Computed values

Q: What does r²SCAN give for NaSr2YC4N8 (space group P-1)?
A: The bulk modulus is 50 GPa.

Q: What does r²SCAN give for VO2(B) (space group C2/m)?
A: The bulk modulus is 171 GPa.
Measurements on VO2 (C2/m) find a bulk modulus of 129.1 GPa (nanostructure, X-ray diffraction in a diamond anvil cell).

Q: What does r²SCAN give for Cu2S (space group Cmcm)?
A: The bulk modulus is 58 GPa.

Q: What does r²SCAN give for the Ta-W-Au compound Ta2WAu (space group P4/nmm)?
A: The bulk modulus is 234 GPa.

Task: estimate the r²SCAN result for the beryllium palladium selenide BePdSe2 (space group P42/mmc).
Answer: bulk modulus 85 GPa

Task: estimate the r²SCAN result for KSi18As6 (space group P-31m).
Answer: bulk modulus 36 GPa

Q: What does r²SCAN+rVV10 give for Mg3BN3 (space group P63/mmc)?
A: The bulk modulus is 110 GPa.

Task: estimate the r²SCAN+U result for Ce2O9P2 (space group Cmce).
Answer: bulk modulus 124 GPa

Q: What does r²SCAN give for the lanthanum phosphide LaP5 (space group P21/m)?
A: The bulk modulus is 40 GPa.

Task: estimate the r²SCAN result for BiSn2Pt3Hf2Lu (space group Imm2).
Answer: bulk modulus 133 GPa

Q: What does r²SCAN+rVV10 give for the cadmium indium telluride Cd2In2Te5 (space group C2)?
A: The bulk modulus is 29 GPa.

Q: What does r²SCAN give for Ti2GeC MAX phase (space group P63/mmc)?
A: The bulk modulus is 166 GPa.
Experimentally, Ti2GeC (P63/mmc) has a bulk modulus of 211 GPa (MAX phase).

Task: estimate the r²SCAN result for MgFe2Ir2 (space group P4/nmm).
Answer: bulk modulus 124 GPa

Task: estimate the r²SCAN result for Ba3La2GeS4 (space group Cm).
Answer: bulk modulus 49 GPa

Q: What does r²SCAN give for Au4Zn (space group C2/m)?
A: The bulk modulus is 142 GPa.

Task: estimate the r²SCAN result for the Ta-Ni-Pd compound Ta8NiPd (space group P4/mmm).
Answer: bulk modulus 206 GPa